Simulation summary

crystal  symmetry  case  method  result  experiment
rhombohedral Al4C3  R-3m  -  the RPA on formation and cohesion (on r²SCAN's orbitals)  RPA-calculated E_form -0.30 eV atom⁻¹; cohesive energy E_coh from ACFDT-RPA 5.19 eV atom⁻¹  formation enthalpy = -207.3 kJ/mol (298 K, solution calorimetry in hydrochloric acid)
YIrSn  Pnma, orthorhombic  -  r2SCAN  energy cost of releasing solid yttrium 2.09 eV per Y atom  -
magnesium telluride (MgTe)  F4̄3m, cubic  -  r²SCAN+rVV10  bulk elastic modulus 38 GPa  -
G-phase Zr₆Co₇Al₁₆  -  -  r2SCAN  maximum local magnetic moment 0.84 Bohr magnetons; magnetization 0.20 T; abs((N_↑ − N_↓)/(N_↑ + N_↓)) at EF 36 %  -
cupromolybdite (Cu₃Mo₂O₉)  -  (101) face  r2SCAN  surface energy γ 0.3 J m-2  -
half-Heusler ScAuSn  -  -  r2SCAN  formation energy -0.9 eV atom⁻¹  -
MnFe₃Al  P2₁/c, monoclinic  (011) face  r2SCAN  electron work function 4.0 eV  -
CdI2-type silicon disulfide  P3̄m1, trigonal  -  AFQMC on cohesion (against r²SCAN+rVV10)  cohesive energy correction ΔE_coh from AFQMC -0.04 eV atom⁻¹  -
MgPt₂Si₂  P2₁/m, monoclinic  (100) face  r2SCAN  surface energy γ 0.8 J m-2  -
Al₂CTe  I4̄2d, tetragonal  -  r²SCAN+rVV10  formation energy -0.3 eV atom⁻¹  -
RhAl₈  I4/mmm, tetragonal  -  r2SCAN  critical strain at the ideal tensile strength 28 %; σ_ideal (tension ∥ c) 19.6 GPa  -
BaSi₄O₉  P6̄c2, hexagonal  -  r²SCAN+rVV10  bulk elastic modulus 150 GPa  -
Cu₂ZnSiTeS₃  P1, triclinic  -  r²SCAN+rVV10  net magnetization 0.0 Bohr magnetons per atom  -
KPtBi₂  R3m, rhombohedral  (011̄8) face  r2SCAN  surface energy γ 0.4 J m-2  -
Co2B  I4/mcm  -  r2SCAN  net magnetization 0.9 Bohr magnetons per atom  saturation moment per atom = 0.5222 μB (single crystal, easy-axis spontaneous magnetization from Arrott-Belov plots)
Sr₁₆V₁₂O₃₉  P1, triclinic  -  r²SCAN+U  bulk elastic modulus 147 GPa  -